DFT results

Task: estimate the r2SCAN+rVV10 result for NbO2 in P21/c.
Answer: mean atomic volume 10.8 Å^3/atom
When NbO2 (I41/a) is measured, the volume is 11.71 Å³/atom (diffraction).

Q: What does rev-vdW-DF2 give for RbH<sub>2</sub>SI in Pmma?
A: The density is 2.60 g/cc and the energy relative to competing phases is 32 meV/atom.

Q: What does PBEsol+DMFT at 600 K with a fixed double counting, paramagnetic give for HfFeP in P-62m (double counting: fixed, kelvin: 600)?
A: The energy gap from paramagnetic DMFT is 0.0 eV, the effective mass enhancement from dynamical mean-field theory is 2.8, the DMFT Sommerfeld coefficient C<sub>el</sub>/T per formula unit is 36.7 mJ/(mol K²), the max. long-lived local moment m<sub>z</sub> (DMFT, PM phase) is 1.1 μB and the largest DMFT instantaneous local moment m<sub>inst</sub> along the spin quantisation axis is 1.93 μB.

Task: estimate the r2SCAN+rVV10 result for KHTeOF<sub>4</sub> in P2<sub>1</sub>.
Answer: formation energy per atom -2.22 eV per atom

Task: estimate the DFT-r2SCAN result for FeCoAs in Pnma.
Answer: density 8.27 g/cc, energy relative to competing phases 198 meV/atom, cohesion energy 4.12 eV per atom and Fermi-level density of states 0.60 per eV per atom

Task: estimate the DFT-r2SCAN result for Ag<sub>2</sub>CuF<sub>4</sub> in Cmce.
Answer: mean atomic volume 13.7 Å^3/atom

Task: estimate the DFT-PBE result for Cs<sub>2</sub>PdAs<sub>2</sub> in Cmcm.
Answer: density 4.88 g/cc, energy relative to competing phases -116 meV/atom and cohesion energy 2.75 eV per atom

Task: estimate the r2SCAN+U result for MgNiGe<sub>2</sub>O<sub>6</sub> in C2/c.
Answer: density 4.98 g/cc and energy relative to competing phases 13 meV/atom

Q: What does DFT-r2SCAN give for cubic Rb<sub>2</sub>KFeF<sub>6</sub>?
A: The r2SCAN saturation magnetization μ_0M_s is 0.33 T.

Q: What does DFT-r2SCAN give for Sc<sub>3</sub>CoSi<sub>3</sub> in C2/m (remark: the magnetic order is undecided)?
A: The net magnetization is 0.00 μB/atom.

Q: What does DFT-r2SCAN give for CsScCl<sub>3</sub> in P6<sub>3</sub>/mmc?
A: The formation energy per atom is -2.28 eV per atom.

Task: estimate the r2SCAN+U result for Mg<sub>4</sub>NiO<sub>5</sub> in R-3m.
Answer: formation energy per atom -2.69 eV per atom

Task: estimate the DFT-r2SCAN result for Co<sub>3</sub>FeS<sub>8</sub> in R-3.
Answer: mean atomic volume 15.4 Å^3/atom

Q: What does DFT-r2SCAN give for K<sub>8</sub>GdBi in P4/nmm?
A: The net magnetization is 0.76 μB/atom.

Q: What does r2SCAN+rVV10 give for Cs2Ba(CO3)2 in R-3m?
A: The mean atomic volume is 18.0 Å^3/atom.

Task: estimate the DFT-PBE result for BaTa<sub>2</sub>O<sub>6</sub> in Pbam.
Answer: net magnetization 0.00 μB/atom

Task: estimate the HSEsol result for BaAg2SnS4 in I222.
Answer: computed lowest direct bandgap 1.84 eV, computed E<sub>g</sub>^SOC 1.25 eV, density 5.10 g/cc and energy relative to competing phases -52 meV/atom
In the lab, it shows a band gap of 1.77 eV (powder, UV-Vis-NIR diffuse reflectance) and a density of 5.003 g/cm³ (orthorhombic, single crystal, X-ray density).

Q: What does DFT-PBE give for SbAsO3 in P21/c?
A: The mean atomic volume is 20.9 Å^3/atom.

Q: What does r2SCAN+rVV10 give for V<sub>2</sub>Co<sub>2</sub>GaSb in I-42d?
A: The net magnetization is 0.00 μB/atom.

Q: What does r2SCAN+U give for K2WBr6 in I4/m, tetragonal?
A: The largest atom-resolved magnetic moment is 1.41 μB, the saturation magnetic polarisation J<sub>s</sub> is 0.00 T and the lowest energy among non-FM spin configurations, referenced to FM is -3 meV per magnetic atom.

Task: estimate the r2SCAN+rVV10 result for wurtzite MgTe in P63mc.
Answer: net magnetization 0.00 μB/atom

Q: What does DFT-PBE give for ErNiB2 in Pnma?
A: The G is 92.6 GPa and the Young modulus is 231 GPa.

Task: estimate the DFT-r2SCAN result for RbHfF<sub>5</sub> in P4/mmm.
Answer: net magnetization 0.00 μB/atom

Q: What does DFT-HSE06 give for KB<sub>3</sub>O<sub>5</sub> in C2?
A: The mean atomic volume is 12.3 Å^3/atom.